GGA-PBEsol predicts that hexagonal Al$_2$IrMg$_4$Pt (space group P$\bar{6}$m2) (P = 2 GPa) has a mean atomic volume of 17.1 Å³ per atom.
MS-B86bl gives CsCl-type LaMg a mean atomic volume of 31.4 Å³ per atom. Experiment gives it a volume of 31.17 Å³/atom (diffraction).
SCAN+rVV10 predicts that C22H14 (space group P-1) (at 2 GPa) has a mean atomic volume of 8.0 Å³ per atom. In experiments on C22H14 (P-1) at ambient pressure, the volume is 9.61 Å³/atom (103 K, diffraction).
GGA-PBEsol predicts that monoclinic Hf$_2$P$_4$Pd$_4$Ti (space group Pm) has a mean atomic volume of 15.7 Å³ per atom.
PET-OMat-S (machine-learned potential) predicts that orthorhombic copper(II) chromate (CuCrO$_4$) (space group Cmcm) has a mean atomic volume of 12.2 Å³ per atom.
GGA-PBEsol predicts that orthorhombic Ca$_3$Cd (space group Cmcm) has a mean atomic volume of 34.6 Å³ per atom.
PET-OMat-S (machine-learned potential) gives Ge6Se5Te (space group C2/m) (at 0.5 GPa) a mean atomic volume of 23.8 Å³ per atom.
GGA-PBEsol predicts that tetragonal InSc$_2$Ti (space group P4/mmm) has a mean atomic volume of 20.8 Å³ per atom.